Calculated properties

Formula; Symmetry; Theory; Theoretical band gap [eV]; observed
K2TiS3; Cmcm; HSE06; 2.05; -
K5(NO2)(OH)4; P1; HSE06+D3; 2.75; -
Sr2HgUO6; C2/m; r2SCAN; 1.82; -
rock salt magnesium selenide; Fm-3m; HSE06; 2.66; MgSe (zincblende, F-43m): band gap 4.0 eV
TiSiS4; C2/m; HSE06; 1.49; -
beryllium dihydroxide (Be(OH)2); P-3m1; HSE06; 6.57; -
Ba7Hf6TiO21; R-3; HSE06; 4.52; -
LuOCl; P4/nmm; HSE06; 6.48; -
AcAlS3; P6_3/mmc; r2SCAN; 1.78; -
cubic inverse perovskite Ca3GeO; -; HSE06; 0.48; Ca3GeO (Imma): band gap 0.8 eV (powder, diffuse reflectance)
silicon(II) bromide (SiBr2); Pnma; HSE06; 2.51; -
ordered Cd0.5Zn0.5Se; R3m; r2SCAN+rVV10; 1.18; Cd0.5Zn0.5Se (alloy, F-43m): band gap 2.1 eV (experimental value quoted from Adachi's 2009 compilation)
rock salt lithium chloride; Fm-3m; DD-r2SCANH; 9.78; band gap 9.4 eV (NaCl structure)
AgBi3O4Cl2; Amm2; HSE06; 3.11; -
AgZn2InSe4; I-42m; HSE06; 1.49; -
KInTe2; I4/mcm; HSE06; 1.77; -